CuGaS2 (P-4m2), on the lattice of CuGaSe2 by PBEsol (remark: without LO-TO splitting) -> highest-frequency Γ mode without LO–TO splitting 270 cm^-1; vs experiment: unstrained CuGaS2 (chalcopyrite, I-42d): highest zone-centre phonon = 372 cm⁻¹ (Raman spectroscopy)
Br3I2In3Tl2 (C2/m) by OFR2 (remark: doubtful: it includes the strain energy of another functional's geometry) -> alloy formation enthalpy from the C2/m parent compounds Tl5Br3I2 and In5Br3I2 0.707 meV atom⁻¹
BePbTe4Zn2 (P-42m) by PBEsol (remark: doubtful: the cell is unstable against strain in DFT) -> second-order elastic constant C11 58.52 GPa, second-order elastic constant C12 38.30 GPa, second-order elastic constant C13 35.67 GPa, second-order elastic constant C33 46.74 GPa, second-order elastic constant C44 3.77 GPa
wolframite-type NiMoO4 (P2/c), -1% biaxial strain in the (010) plane by HSE06 (remark: not the ground state) -> calculated band gap 3.1 eV; vs experiment: unstrained NiMoO4 (P2/c): band gap = 1.7 eV (polycrystal, 295 K, optical reflectance edge)